First-principles data

Calculations on rhombohedral BaBiO3 (R-3) (-1.6% uniaxial strain along [0001]) with DFT-PBEsol (remark: without LO-TO splitting) yield a highest zone-center phonon of 484 cm⁻¹. In experiments on unstrained BaBiO3 (monoclinic distorted perovskite, C2/m), the highest zone-centre phonon is 570 cm⁻¹ (Raman scattering).